hexagonal cadmium sulfide (CdS) (space group P6_3mc), +1% biaxial strain in the (10-10) plane
functional: HSE06
calculated bandgap energy: 2.03 eV
experimental value: unstrained CdS (sphalerite, F-43m): band gap = 2.42 eV (298 K)

zinc-blende silicon carbide
functional: HSE06@PBE
calculated bandgap energy: 2.30 eV
experimental value: band gap = 2.39 eV (3C, 298 K)

C (space group Fd-3m), -1.5% uniaxial strain along [110]
functional: PBE0@PBE
calculated bandgap energy: 5.81 eV
experimental value: unstrained C (diamond, Fd-3m): band gap = 5.48 eV (0 K)

cubic Na3CaLuSe4 (space group P-43m)
functional: rSCAN
calculated bandgap energy: 2.92 eV

cubic Sn2Cu (space group Fm-3m)
functional: PBEsol
calculated bandgap energy: 0.00 eV

orthorhombic LiSiNO (space group Pca2_1), -2.4% uniaxial strain along [010]
functional: HSE06@PBE
calculated bandgap energy: 6.99 eV

ScBiSb2Se6, sheet
functional: HSE06
calculated bandgap energy: 1.36 eV

trigonal GaAl2N3 (space group P3m1)
functional: HSE06@PBE
calculated bandgap energy: 4.34 eV
experimental value: GaAl2N3 (alloy, P63mc): band gap = 4.87 eV (film, optical transmittance and reflectance)

rhombohedral InGaP2 (space group R-3m)
functional: PBEsol
calculated bandgap energy: 0.00 eV
experimental value: Ga0.5In0.5P (alloy, F-43m): band gap = 1.9 eV (298 K, direct, random alloy (disordered Ga/In))

ScIn2YN4 (space group P3m1), +3% biaxial strain in the (11-20) plane
functional: HSE06
calculated bandgap energy: 1.59 eV

rhombohedral In2Ga2P3As (space group R3m)
functional: RPBE
calculated bandgap energy: 0.00 eV

cubic lead titanate (space group Pm-3m), started as Pmmm
functional: GW (G0W0@PBE)
calculated bandgap energy: 2.83 eV

IrCo2Ni (space group P3m1), +0.5% uniaxial strain along [1-100]
functional: PBE
calculated bandgap energy: 0.00 eV

O3-NaScO2, +3% biaxial strain in the (0001) plane
functional: GW (G0W0@PBEsol)
calculated bandgap energy: 6.43 eV

Ag6AlPb (space group Pmm2)
functional: r2SCAN+rVV10
calculated bandgap energy: 0.00 eV

CdZnO2 (space group P3m1), +2% biaxial strain in the (0001) plane
functional: PBE
remark: doubtful: the gap is so narrow that the bands may be crossed or inverted
calculated bandgap energy: 0.07 eV

cubic KSrLaTeO6 (space group F-43m)
functional: PBE
calculated bandgap energy: 2.28 eV

AuAlSSe (space group Cc)
functional: PBE0@PBE
calculated bandgap energy: 2.83 eV

cubic ScAl3N4 (space group Pm-3m), at 8 GPa
functional: revPBE
calculated bandgap energy: 2.08 eV

orthorhombic Pb2LaNbO6 (space group Pmm2)
functional: HSE06@PBE
calculated bandgap energy: 2.90 eV

tetragonal MgZnS2 (space group P4/mmm), on the lattice of MgZnSe2
functional: PBEsol
calculated bandgap energy: 0.00 eV

tetragonal Li2BiNbO6 (space group P4/m)
functional: r2SCAN
calculated bandgap energy: 0.29 eV

orthorhombic germanium diselenide (GeSe2) (space group Ibam)
functional: r2SCAN+rVV10
calculated bandgap energy: 1.14 eV
experimental value: GeSe2 (amorphous, glass): optical gap = 2.24 eV (approximate)

cubic PbSrZr2O6 (space group Fm-3m)
functional: PBEsol0
calculated bandgap energy: 5.06 eV